Calculated properties

We ran r²SCAN on Zr3Pt2CuInSn2 [Imm2] and found that its net magnetization is 0.0 Bohr magnetons per atom.

When Li4BaZn [Cmmm] is calculated with r²SCAN (remark: the magnetic order is undecided), the net magnetization is 0.1 Bohr magnetons per atom.

When a (310) slab of cubic perovskite SrTaO3 is calculated with r²SCAN+rVV10, the γ_surf is 1.4 J m-2.

When LaRuGe [P4/nmm] is calculated with HSE, the calculated VBM–CBM gap is 0.0 eV.

We ran r²SCAN on a (010) slab of Zr6CuSi8S4 [Cmcm] (slab: large) and found that its hydrogen adsorption energy calculated with the r²SCAN functional is 0.80 eV, its r²SCAN adsorption energy of CO is -0.45 eV and its difference in adsorption energy (H minus CO) at the r2SCAN level is 1.25 eV.

When interstitial Cl in ScAlO3 [R3c] is calculated with the study of a defect (r²SCAN, against HSE06's band edges), the defect formation energy (DFE) with E_F at the center of the band gap, under defect-favoring growth conditions is 7.32 eV and the chlorine interstitial defect formation energy relative to the pure element, with the Fermi level at midgap is 6.12 eV.

Experiment gives MnSiN2 (Pna21) a volume of 10.83 Å³/atom (diffraction). When MnSiN2 [Pna21] is calculated with r²SCAN, the average volume per atom is 11 Å³/atom.

We ran HSE on BaAgScTe3 [Cmcm] and found that its calculated VBM–CBM gap is 1.0 eV.

When In4B9N13 [P-6m2] is calculated with r²SCAN, the average volume per atom is 12 Å³/atom.

We ran HSE on La12Nb3ReO28 [Pm] (remark: the magnetic order is undecided) and found that its net magnetization is 0.0 Bohr magnetons per atom.

We ran a fit to the RPA's screening (on r²SCAN's bands) on zinc-blende GaN and found that its inverse screening radius is 1.42 Å⁻¹.

We ran r²SCAN on Li2Zn5TiS8 [P-4] and found that its energy above the lowest-energy combination of other phases is 79 meV/atom.

When Lu2Zr2O7 [C2/m] is calculated with r²SCAN, the net magnetization is 0.0 Bohr magnetons per atom.

We ran r²SCAN on Be2SiC2 [P-4m2] and found that its modulus of rigidity is 222 GPa and its Young's modulus is 496 GPa.

We ran r²SCAN on Ga5V4O16(PO4)·H2O [P1] and found that its bulk modulus B_0 is 16 GPa.

We ran the study of adsorption in HSE06+D4 (starting from r²SCAN's structures) on a (0001) slab of Ca5Ta4O15 [P-3c1] and found that its OH adsorption energy (HSE06+D4) is 1.96 eV.

We ran r²SCAN on Cs2Rb2BaSrTh2O8 [Pma2] and found that its ρ_calc is 6.25 g cm⁻³, its energy above the lowest-energy combination of other phases is -17 meV/atom and its E_coh per atom is 5.36 eV per atom.

When a (11-26) slab of Mg3ZrSn4I18 [P3] is calculated with r²SCAN, the γ_surf is 0.1 J m-2.

When SrCaGe [Pnma] is calculated with r²SCAN+rVV10, the net magnetization is 0.0 Bohr magnetons per atom.

When Sr2TaO3N [Immm] is calculated with r²SCAN, the calculated VBM–CBM gap is 1.1 eV.

When CaNi2Ga2 [I4/mmm] is calculated with r²SCAN, the formation enthalpy is -0.4 eV per atom.

We ran r²SCAN on NaZr2TaN4 [R-3m] and found that its ρ_calc is 7.51 g cm⁻³, its energy above the lowest-energy combination of other phases is 96 meV/atom, its E_coh per atom is 6.39 eV per atom and its electronic density of states at the Fermi level N(E_F) is 0.14 per eV per atom.

We ran r²SCAN+U on LiCrSiO4 [Imma] and found that its formation enthalpy is -2.7 eV per atom.

We ran r²SCAN on VMoC [Pna2_1] and found that its average volume per atom is 12 Å³/atom.